First-principles data

Compound & Space group & System & measured & Functional & Remark & Result \\
\hline
Hf$_2$ZrWC$_4$ & C2/m, monoclinic & biaxial ε$_∥$ = -0.5%, (100) plane & - & DFT-PBEsol & - & calculated band gap 0.00 eV \\
Ga$_2$Al$_3$BN$_6$ & Cm, monoclinic & - & - & DFT (LDA) & doubtful: it includes the strain energy of another functional's geometry & energy of formation -1.28 eV/atom \\
NiPt & R$\bar{3}$m, rhombohedral & - & NiPt (P4/mmm): formation enthalpy = -19 kJ/mol (298 K, calorimetry) & DFT (LDA) & - & energy of formation -0.03 eV/atom \\
SnSi$_2$Ge$_3$ & Imm2, orthorhombic & biaxial ε$_∥$ = -1.2%, (001) plane & - & DFT-PBEsol & - & volume 23.0 Å³/atom \\
HgZn$_7$Te$_8$ & Pm, monoclinic & - & - & DFT-PBEsol & - & volume 28.7 Å³/atom \\
HfGeO4 & I41/a & - & volume = 10.34 Å³/atom (diffraction) & PET-OMAD-S+D3(BJ) (machine-learned potential) & - & volume 10.1 Å³/atom \\
Fe$_2$PtPd$_3$Ni$_2$ & Amm2, orthorhombic & - & - & DFT-PBE & - & density of states within about 0.2 eV of the Fermi level 0.786 states/eV per atom; spin polarisation near the Fermi level -60.31 %; largest spin moment on one atom 3.139 μB \\
CoHfF$_6$ & Fm$\bar{3}$m, cubic & - & - & DFT (LDA) & - & volume 15.3 Å³/atom \\
In$_5$Al$_2$GaSe$_8$ & C2, monoclinic & - & - & optB88-vdW & - & calculated band gap 0.00 eV \\
MoS$_2$ & - & two-dimensional crystal & - & WC & - & ionization energy 5.96 eV \\
ScAlN2 & R-3m & +1% biaxial strain in the (0001) plane & - & DFT (LDA) & - & hole mass (harmonic mean over directions) 0.445 m_e; energy relative to the unstrained cell 3.301 meV/atom; mean in-plane stress, positive in tension 5.694 GPa \\
B$_2$NP & Cmm2, orthorhombic & at 3 GPa & - & PBEsol0 & - & calculated smallest direct gap 2.309 eV \\